M08-SO gives rhombohedral SrCaSeTe (R3m, #160) a theoretical minimum vertical band gap of 4.745 eV.
DFT (LDA) gives monoclinic Mg2Zn2CdO5 (Cm, #8) a formation energy from the elements of -1.9 eV per atom.
DFT-PBEsol gives monoclinic Rb2AuInBr4 (P2/m, #10) a formation energy from the elements of -1.0 eV per atom.
CHGNet 0.3.0 (machine-learned potential) gives zinc-blende indium(III) phosphide (under biaxial strain of +1% in the (110) plane) an atomic volume of 27 Å^3/atom. As measured, unstrained InP (F-43m) has a volume of 25.41 Å³/atom (diffraction).
HISS predicts that hexagonal Te2Se (P6_3mc, #186) (external pressure of 3 GPa) has a theoretical minimum vertical band gap of 0.780 eV.
DFT-PBEsol gives pyrite-type platinum diantimonide (Pa-3, #205) (-2.25% biaxial strain in (001), no Poisson relaxation) a mean density of states in a window of roughly ±0.4 eV centred on E_F of 0.151 states/eV per atom, a strain-induced change in total energy of 22.74 meV/atom and an average in-plane stress (tensile positive) of -7.660 GPa.
vdW-DF2 gives tetragonal MnCoZn4 (P4/mmm, #123) (under uniaxial strain of -1% in the [100] direction) a mean density of states in a window of roughly ±0.2 eV centred on E_F of 0.552 states/eV per atom, an electron spin polarization in an energy window around E_F of -17.86 % and a largest atomic spin magnetic moment of 2.452 μB.
HISS gives ScMgAl (Imma) a theoretical bandgap energy of 0.0 eV.
DFT-r2SCAN gives hexagonal Hf2SiB6 (P6/mmm, #191) a ρ of 8.572 g cm⁻³, an average distance from each atom to its closest neighbor of 2.015 angstrom, a unit-cell edge length a of 5.298 angstrom, a length of lattice vector c of 3.586 angstrom and an avg. NN distance at the Si site (12 neighbors) of 2.517 angstrom.
DFT-PBEsol gives YIr2B2C (I4/mmm) (remark: without LO-TO splitting) an ω_max(Γ) of 1288 1/cm.
rVV10 gives monoclinic BiSeBr (bismuth selenobromide) (P2_1/m, #11) a theoretical minimum vertical band gap of 1.199 eV. In experiments on BiSeBr (Pnma), the smallest direct gap is 1.54 eV (film, room-temperature photoluminescence peak).
DFT-PBEsol predicts that SrMgSSe (R3m) has an atomic volume of 23 Å^3/atom.
v2-sregTM gives HfAuAl (F-43m) a hole effective mass (harmonic mean over directions) of 1.001 mₑ.
DFT-r2SCAN predicts that rhombohedral Mg2Pd3In (R-3m, #166) has a ρ of 7.372 g cm⁻³, an average distance from each atom to its closest neighbor of 2.754 angstrom, a unit-cell edge length a of 5.513 angstrom, a length of lattice vector c of 12.39 angstrom and an avg. NN distance at the Mg site (16 neighbors) of 3.180 angstrom.
rVV10 gives hexagonal BN (boron nitride) (P-6m2, #187) (under uniaxial strain of +0.5% in the [0001] direction) an atomic volume of 9 Å^3/atom. When unstrained BN (F-43m) is measured, the volume is 5.91 Å³/atom (diffraction).
r2SCAN+SOC predicts that Ag2PbSnCl6 (R3) has an atomic volume of 28 Å^3/atom.